First-principles data

| crystal | symmetry | system | theory | remark | computed band gap [eV] | measured |
|---|---|---|---|---|---|---|
| wurtzite ZnS | P6_3mc | +2.4% biaxial strain in the (0001) plane | HSE06@PBE | - | 3.02 | unstrained ZnS (2H, P63mc): band gap = 3.91 eV (2 K, gap at Gamma) |
| AlRe2 | I4/mmm | on the lattice of Au2Al | PBE | - | 0.00 | - |
| LuLiCs2Cl6 | R-3m | -1.2% uniaxial strain along [11-20] | LDA | - | 5.02 | - |
| CdS | P6_3mc | on the lattice of CdSe | PBE | - | 0.79 | unstrained CdS (wurtzite, P63mc): band gap = 2.41 eV (300 K) |
| ReW2NbS8 | Pmm2 | +0.8% uniaxial strain along [001] | rev-vdW-DF2 | - | 0.63 | - |
| BNbO4 | Cmmm | - | GW (G₀W₀@PBE) | - | 1.58 | - |
| PtCdH6 | R-3 | at 6 GPa | GW (G₀W₀@PBEsol) | - | 2.33 | - |
| InCuSSe | I2_12_12_1 | -1.5% biaxial strain in the (001) plane | PBE+D3 | - | 0.00 | unstrained InCuSSe (alloy, I-42d): band gap = 1.2 eV |
| Zr3TiO8 | I-42m | - | r2SCANh | - | 4.73 | - |
| W2InCuO8 | C2/c | - | B3LYP | - | 1.91 | - |
| Au2WS4 | C2/m | - | LDA | - | 0.00 | - |
| CuKO | F-43m | - | PBE | - | 0.00 | - |
| MoO3-II | P2_1/m | +1% uniaxial strain along [010], other dimensions held | PBE+D2 | - | 1.72 | unstrained MoO3 (orthorhombic alpha-MoO3, Pnma): band gap = 3.2 eV |
| Ga3PdLa | I-4m2 | - | LDA | - | 0.00 | - |
| FeLa2SiO6 | P-1 | - | r2SCAN | not the ground state | 1.01 | - |
| Zr2SeTe3 | P3m1 | +1% biaxial strain in the (0001) plane, other dimensions held | LDA | - | 0.00 | - |
| VBiO4 | P4/nbm | -2% biaxial strain in the (001) plane | r2SCAN | - | 1.54 | - |
| Pt2SnS3Se3 | P3m1 | -0.75% uniaxial strain along [11-20] | PBE0@PBE | - | 1.60 | - |
| YPbPI2 | P-6m2 | - | PBE0 | - | 1.74 | - |
| wurtzite AlN | P6_3mc | +1% biaxial strain in the (10-10) plane, other dimensions held | PBE | - | 3.91 | unstrained AlN (wurtzite, P63mc): band gap = 6.2 eV (300 K, direct) |
| NbTaLi2O6 | C2/m | +2.4% uniaxial strain along [100], other dimensions held | HSE06@PBE | - | 5.68 | - |
| HfAl2BaO6 | P4/mmm | - | HSE06 | - | 3.45 | - |
| AlBaSi | P-6m2 | - | AM05 | - | 0.00 | - |
| TiZrBa2O6 | Pmm2 | - | PBE | - | 2.30 | TiZrBa2O6 (alloy, Pm-3m): band gap = 3.3 eV (diffuse reflectance) |